Calculations on C13H21NO3 [P21] with r2SCAN+rVV10 yield a pressure derivative of the band gap of -18.3 meV/GPa, a calculated hydrostatic deformation potential of the gap (dE_g/dlnV) of 0.19 eV, a calculated direct-gap volume deformation potential a_V of 0.19 eV and a K of 10.5 GPa. With r2SCAN+rVV10, we obtain for SrMg5Bi4 [P-3m1] a pressure derivative of the band gap of 15.6 meV/GPa, a calculated hydrostatic deformation potential of the gap (dE_g/dlnV) of -0.63 eV, a calculated direct-gap volume deformation potential a_V of -3.90 eV and a K of 40.1 GPa. Calculations on BaSm2PdO5 [P4/mbm] with DFT-r2SCAN (remark: 4f levels left out) yield a pressure derivative of the band gap of 22.7 meV/GPa, a calculated hydrostatic deformation potential of the gap (dE_g/dlnV) of -3.19 eV, a calculated direct-gap volume deformation potential a_V of -3.18 eV and a K of 140 GPa. Calculations on Hg2V2O7 [Pnma] with DFT-r2SCAN yield a pressure derivative of the band gap of 6.9 meV/GPa, a calculated hydrostatic deformation potential of the gap (dE_g/dlnV) of -0.71 eV, a calculated direct-gap volume deformation potential a_V of -1.47 eV and a K of 103 GPa. With r2SCAN+rVV10, we obtain for barium titanium trisulfide (BaTiS3) [P21/m] a pressure derivative of the band gap of -80.2 meV/GPa, a calculated hydrostatic deformation potential of the gap (dE_g/dlnV) of 2.63 eV, a calculated direct-gap volume deformation potential a_V of 1.47 eV and a K of 32.8 GPa. When BaTiS3 (P63/mmc) is measured, the bulk modulus is 55.4 GPa (powder, synchrotron XRD in a diamond anvil cell). Calculations on EuBi2S4 [Pnma] with DFT-r2SCAN yield a pressure derivative of the band gap of -5.2 meV/GPa, a calculated hydrostatic deformation potential of the gap (dE_g/dlnV) of 0.30 eV, a calculated direct-gap volume deformation potential a_V of 0.09 eV, a logarithmic volume derivative of the magnetic moment of 0.02 and a K of 58.1 GPa. Calculations on K2TeClF5 [P21/c] with DFT-r2SCAN yield a pressure derivative of the band gap of 32.1 meV/GPa, a calculated hydrostatic deformation potential of the gap (dE_g/dlnV) of -0.61 eV, a calculated direct-gap volume deformation potential a_V of -0.60 eV and a K of 19.1 GPa. Calculations on iron orthoniobate (FeNbO4) [C2/m] with r2SCAN+U yield a pressure derivative of the band gap of -3.0 meV/GPa, a calculated hydrostatic deformation potential of the gap (dE_g/dlnV) of 0.53 eV, a calculated direct-gap volume deformation potential a_V of -0.11 eV, a logarithmic volume derivative of the magnetic moment of 0.09 and a K of 177 GPa. With r2SCAN+rVV10, we obtain for Zn(NO3)2·2H2O [P21/c] a pressure derivative of the band gap of -23.8 meV/GPa, a calculated hydrostatic deformation potential of the gap (dE_g/dlnV) of 0.76 eV, a calculated direct-gap volume deformation potential a_V of 0.45 eV and a K of 31.7 GPa. With r2SCAN+U, we obtain for BaMnO(BO3) [Pnma] a pressure derivative of the band gap of -18.2 meV/GPa, a calculated hydrostatic deformation potential of the gap (dE_g/dlnV) of 1.66 eV, a calculated direct-gap volume deformation potential a_V of 1.66 eV, a logarithmic volume derivative of the magnetic moment of 0.13 and a K of 91.4 GPa. With DFT-r2SCAN, we obtain for orthorhombic calcium hafnium oxide a pressure derivative of the band gap of 10.4 meV/GPa, a calculated hydrostatic deformation potential of the gap (dE_g/dlnV) of -1.76 eV, a calculated direct-gap volume deformation potential a_V of -1.76 eV and a K of 170 GPa. With r2SCAN+rVV10, we obtain for La2BiAs3 [Imm2] a pressure derivative of the band gap of -31.7 meV/GPa, a calculated hydrostatic deformation potential of the gap (dE_g/dlnV) of 2.05 eV, a calculated direct-gap volume deformation potential a_V of 2.08 eV and a K of 64.6 GPa. With r2SCAN+U, we obtain for Ca3Fe6Sn2O16 [Pm] a pressure derivative of the band gap of -10.4 meV/GPa, a calculated hydrostatic deformation potential of the gap (dE_g/dlnV) of 1.61 eV, a calculated direct-gap volume deformation potential a_V of 1.61 eV, a logarithmic volume derivative of the magnetic moment of 0.05 and a K of 154 GPa. Calculations on Rb2Co2O3 [Pnma] with r2SCAN+U yield a pressure derivative of the band gap of 5.1 meV/GPa, a calculated hydrostatic deformation potential of the gap (dE_g/dlnV) of -0.18 eV, a calculated direct-gap volume deformation potential a_V of -0.18 eV, a logarithmic volume derivative of the magnetic moment of 0.12 and a K of 35.2 GPa. Calculations on Pb2VO2(SeO3)2Cl [P21] with DFT-r2SCAN yield a pressure derivative of the band gap of -79.1 meV/GPa, a calculated hydrostatic deformation potential of the gap (dE_g/dlnV) of 3.10 eV, a calculated direct-gap volume deformation potential a_V of 3.04 eV and a K of 39.1 GPa. Calculations on Sr2SF2 [P-3m1] with DFT-r2SCAN yield a pressure derivative of the band gap of 50.1 meV/GPa, a calculated hydrostatic deformation potential of the gap (dE_g/dlnV) of -3.08 eV, a calculated direct-gap volume deformation potential a_V of -3.14 eV and a K of 61.4 GPa. Calculations on α-NaFeO2-type KCeS2 with r2SCAN+rVV10 yield a pressure derivative of the band gap of -100 meV/GPa, a calculated hydrostatic deformation potential of the gap (dE_g/dlnV) of 4.25 eV, a calculated direct-gap volume deformation potential a_V of 4.18 eV, a logarithmic volume derivative of the magnetic moment of 0.08 and a K of 42.4 GPa. With r2SCAN+rVV10, we obtain for SbS24I3 [R3m] a pressure derivative of the band gap of -148 meV/GPa, a calculated hydrostatic deformation potential of the gap (dE_g/dlnV) of 1.61 eV, a calculated direct-gap volume deformation potential a_V of 1.74 eV and a K of 10.9 GPa. With r2SCAN+rVV10, we obtain for Ga(NO2)(NO3)4 [C2] a pressure derivative of the band gap of 112 meV/GPa, a calculated hydrostatic deformation potential of the gap (dE_g/dlnV) of -2.23 eV, a calculated direct-gap volume deformation potential a_V of -2.25 eV and a K of 19.9 GPa. Calculations on ZnInF3 [Cmcm] with r2SCAN+rVV10 yield a pressure derivative of the band gap of -152 meV/GPa, a calculated hydrostatic deformation potential of the gap (dE_g/dlnV) of 4.48 eV, a calculated direct-gap volume deformation potential a_V of 4.48 eV and a K of 29.5 GPa. Calculations on C26H46O4 [P-1] with r2SCAN+rVV10 yield a pressure derivative of the band gap of -50.8 meV/GPa, a calculated hydrostatic deformation potential of the gap (dE_g/dlnV) of 0.62 eV, a calculated direct-gap volume deformation potential a_V of 0.38 eV and a K of 12.3 GPa. Calculations on Sr2InAlO5 [Cmc21] with DFT-r2SCAN yield a pressure derivative of the band gap of 52.0 meV/GPa, a calculated hydrostatic deformation potential of the gap (dE_g/dlnV) of -4.01 eV, a calculated direct-gap volume deformation potential a_V of -4.01 eV and a K of 77.1 GPa. Calculations on C18H20CuN4O6 [P-1] with r2SCAN+rVV10 yield a pressure derivative of the band gap of -29.3 meV/GPa, a calculated hydrostatic deformation potential of the gap (dE_g/dlnV) of 0.30 eV, a calculated direct-gap volume deformation potential a_V of 0.48 eV and a K of 10.2 GPa. Calculations on AgSiF6 [P-1] with DFT-r2SCAN yield a pressure derivative of the band gap of -34.6 meV/GPa, a calculated hydrostatic deformation potential of the gap (dE_g/dlnV) of 1.11 eV, a calculated direct-gap volume deformation potential a_V of 1.33 eV, a logarithmic volume derivative of the magnetic moment of 0.02 and a K of 32.0 GPa.